Simulation summary

- Be2YN2Cl [P-6m2]: GGA-PBE (remark: without LO-TO splitting) highest Γ-point phonon frequency 801 cm⁻¹
- AlN, -1.5% biaxial strain in the (0001) plane: GGA-PBEsol (remark: without LO-TO splitting) highest Γ-point phonon frequency 727 cm⁻¹ [expt.: AlN (F-43m): highest zone-centre phonon 646 cm⁻¹ (film, infrared spectroscopic ellipsometry)]
- anatase TiO$_2$ [I4$_1$/amd]: GGA-PBE (remark: without LO-TO splitting) highest Γ-point phonon frequency 601 cm⁻¹ [expt.: highest zone-centre phonon 639 cm⁻¹ (anatase, powder, Raman)]
- ordered Ba0.5Ca0.5VO3 [P-6m2]: MACE-MPA-0 (machine-learned potential) (remark: without LO-TO splitting) highest Γ-point phonon frequency 671 cm⁻¹